[r2SCAN meta-GGA] AgCuHgSiS4 (I-4): enthalpy of formation = -0.5 eV per atom
[HSE06 hybrid DFT] Pt1 S1 Si1, film, in (100) orientation,, t ≈ 9 Å, outermost S atoms replaced with Se: calculated minimum direct energy gap = 0.680 eV
[r2SCAN+rVV10] Br6 Ge1 Pb2 (P-31m): m_e* = 0.39 mₑ
[r2SCAN meta-GGA] Hf2 Mg1 Ni2(100) surface (P4/mbm), t_film = 14.4 Å: N(E) within ~0.2 eV of E_F = 0.723 states/eV per atom
[SCAN+rVV10] Ag12 In2 Sn1 (I4/m) (remark: doubtful: it includes the strain energy of another functional's geometry): enthalpy of formation = 0.0 eV per atom
[r2SCAN meta-GGA] In1 Pd2 Ti1(11-20) surface (P63/mmc), t_film = 8.7 Å: E_vac − E_F = 4.2 eV
[N12] chalcopyrite copper indium telluride, substitutional Li impurity at the Cu site (Li_Cu), on 1 of 8 sublattice sites: calculated width of the largest electronic gap close to E_F = 0.250 eV, calculated E_gap (HOMO-LUMO) = 0.250 eV [measured: undoped CuInTe2 (chalcopyrite, I-42d): band gap 0.95 eV (298 K)]
[BLYP] Al3 Cu2 (P-3m1), substitutional Hf impurity at the Cu site (Hf_Cu), on 1 of 12 sublattice sites (remark: doubtful: it includes the strain energy of another functional's geometry): substitutional energy = 1.1 eV
[DFT (PBEsol)] In4 Li1 Mg1 Sr6 (C2/m): enthalpy of formation = -0.3 eV per atom
[rVV10] Al1 I4 In1 (P21/m), neutral Al-on-In antisite defect (Al_In), 24-atom supercell: calculated width of the largest electronic gap close to E_F = 2.518 eV, calculated E_gap (HOMO-LUMO) = 2.518 eV
[SCAN] plattnerite (lead dioxide), (001)-oriented surface, t_film = 5.1 Å (remark: doubtful: it includes the strain energy of another functional's geometry): surface energy σ = 1.6 J/m²
[SCAN+rVV10] Nb2 Rh3 Ta1 (P4/mmm): N(E) within ~0.4 eV of E_F = 0.770 states/eV per atom
[HSE06 hybrid DFT] La2CuO4 (lanthanum cuprate) (Cmce), substitutional Ba impurity at the La site (Ba_La), on 1 of 8 sublattice sites (remark: doubtful: a missing or small moment may come from starting with too little spin, or none): N(E) within ~0.4 eV of E_F = 0.108 states/eV per atom
[HISS] Pt1 Si2 Zr1(001) surface (Cmcm), t_film = 5.9 Å: N(E) within ~0.2 eV of E_F = 0.539 states/eV per atom
[HSE06 hybrid DFT] Cs1 Mo2 O8 V1(10-10) surface (P-3m1), t_film = 4.9 Å: calculated VBM–CBM gap = 2.1 eV
[DFT-LDA] Mg4 Se5 Zn1(11-20) surface (R3m), t_film = 4.1 Å: ionization potential = 6.3 eV
[DFT (PBEsol)] wurtzite GaP (P63mc), Rh substituting for Ga, 1 in 18: substitutional energy = 1.5 eV
[mBEEF] As4 Cd2 Ge1 (Pnma), substitutional Ga impurity at the Cd site (Ga_Cd), on 1 of 8 sublattice sites: calculated width of the largest electronic gap close to E_F = 0.362 eV, calculated E_gap (HOMO-LUMO) = 0.000 eV
[HSE06 hybrid DFT] Cu3 Nb2 O8 (P-1) (remark: not the ground state): calculated VBM–CBM gap = 2.9 eV [measured: Cu3 Nb2 O8 (P-1): band gap 2.5 eV (film, 145 nm, 295 K, UV-vis absorption edge)]
[HSE06 hybrid DFT] MgAg2TiS4 (I-4), (100) surface, 8.5 Å film: surface energy σ = 0.5 J/m²
[r2SCAN+rVV10] As1 La1 S1 (Pnma) (remark: doubtful: the k-points may have missed a band edge, or a crossing of bands): calculated E_gap (HOMO-LUMO) = 0.103 eV
[DFT (PBEsol)] In7 Sn2 (P-31m), neutral In vacancy (V_In) (next to 6 In and 6 Sn), 27-atom supercell: average outward displacement of the defect's nearest neighbors = -0.051 Å, largest host-atom relaxation distance = 0.055 Å
[r2SCAN meta-GGA] Pd1 Ru1 Zr2 (P4/mmm), substitutional Ag impurity at the Ru site (Ag_Ru), on 1 of 8 sublattice sites: cell parameter a = 3.266 Å, c-axis length = 6.793 Å, average bond length at the dopant site (8 nearest neighbors) = 2.906 Å, change in average atomic volume = 0.943 %
[r2SCAN meta-GGA] Mo1 O6 Ta1 V1(100) surface (P-421m), t_film = 7.1 Å (remark: doubtful: differences from other cells or methods may come from unequal k-meshes, smearings or other settings): largest on-site spin moment = 1.305 μB